DFT results

formula  space group  system  method  remark  result  observed
AgGaZn5  P4/mmm  -  N12  doubtful  mean density of states in a window of roughly ±0.2 eV centred on EF 0.308 states/eV per atom  -
TiCu2Al  Fm-3m  -  DFT-HSE06  -  ΔHf -0.3 eV/atom  -
SnGe₃  #31  -  LAK  -  calculated band gap 0.0 eV  -
SrLaAsS  #160  strained +5.4% in shear between [112̄0] and [0001]  M06-SX  -  calculated minimum direct energy gap 1.696 eV  -
CuPb₂As₃  #9  -  DFT-r2SCAN  -  mean bond length between the Pb site and its 4 nearest neighbours 2.758 angstrom  -
Hf2NiS4  Cm  -  r2SCAN+rVV10  -  volume per atom 19 Å³/atom  -
MgCd₂HgS₄  #156  -  DFT-r2SCAN  -  ΔHf -0.9 eV/atom  -
ScB₃N₄  #6  -  DFT-r2SCAN  -  density ρ 3.396 g/cc; average nearest-neighbor distance ⟨dNN⟩ 1.556 angstrom; lattice parameter along the a axis 4.456 angstrom; b lattice parameter 2.645 angstrom; length of lattice vector c 5.536 angstrom; cell angle beta (conventional cell) 90.83 deg  -
MnS  #119  -  DFT-PBEsol  -  volume per atom 19 Å³/atom  MnS (F-43m): volume = 21.95 Å³/atom (diffraction)
K₂GeBr₄  #12  biaxially strained by -0.5% in the (001) plane  DFT-r2SCAN  without LO-TO splitting  ω_max(Γ) 151 cm⁻¹  -
YScIn₂N₄  #166  -  optB88-vdW  -  calculated band gap 2.0 eV  -
Cd₃Zn₂Se₂Te₃  #160  -  DFT-HSE06  -  lattice parameter along the a axis 4.402 angstrom; length of lattice vector c 53.99 angstrom; density ρ 5.547 g/cc; average nearest-neighbor distance ⟨dNN⟩ 2.640 angstrom; shortest Se–neighbor distance in the first coordination shell 2.469 angstrom; longest Se–X distance (X = first-shell neighbor) 2.683 angstrom  -
AlLaPt  #129  -  DFT-r2SCAN  -  resistivity ρ at 300 K 30 μΩ·cm  -
CaCo₂GeP  #107  -  DFT-r2SCAN  -  phonon contribution to the basal-plane electrical resistivity at 300 K 22.64 μΩ·cm; phonon-limited resistivity along the c axis at 300 K 15.84 μΩ·cm; electron-phonon coupling constant λ 0.218; electron mean free path at 300 K 8.123 nm  -
CdTl₂Cl₂  #139  -  mBJ  -  conduction-band effective mass 0.34 m_e  -
zircon-type ScVO₄  #141  at a pressure of 6 GPa  DFT (LDA)  -  volume per atom 11 Å³/atom  ScVO4 (I41/amd) at ambient pressure: volume = 11.72 Å³/atom (diffraction)
Sc₂CdSi₂  #127  -  PET-OMAD-S (machine-learned potential)  -  shear modulus (VRH average) 53.99 GPa; VRH-averaged elastic modulus E 135.6 GPa; C11 144.0 GPa; C12 63.47 GPa; C13 73.76 GPa; C33 123.6 GPa  -
BaMgTe₂  #160  -  rev-vdW-DF2  doubtful: it includes the strain energy of another functional's geometry  ΔHf -1.3 eV/atom  -
K₂FCl  #166  -  PBEsol+D3  -  ΔHf -2.4 eV/atom  -
Hf5TiS6  P-62m  -  DFT-HSE06  -  bulk modulus 160 GPa  -
AgGeSeS2  C2/m  +3% biaxial strain in the (001) plane, other dimensions held  r2SCAN+D3(BJ)  -  lowest optical phonon frequency at Γ (imaginary shown as negative) 31.13 cm⁻¹  -
CaPt₂SiGe  #107  -  LAK  -  mean density of states in a window of roughly ±0.2 eV centred on EF 0.457 states/eV per atom  -
SrZn₂AlSi  #5  -  AM05  -  mean density of states in a window of roughly ±0.4 eV centred on EF 0.237 states/eV per atom  -
Ba₂Sc₂P₂C  #139  -  DFT (LDA)  doubtful: it includes the strain energy of another functional's geometry  ΔHf -1.0 eV/atom  -